compound, space group, method, transverse speed of sound in a polycrystal [km/s], elastic Debye temperature [K], experiment
rhombohedral Ta2TiB6, R-3m, PET-OMAD-S (machine-learned potential), 4.643, 736.7, -
orthorhombic titanium trialuminide (TiAl3), Cmmm, DFT (PBEsol), 4.200, 552.8, "TiAl3 (I4/mmm): Debye temperature 681 K (single crystal, 295 K, from elastic constants, ultrasonic velocities)"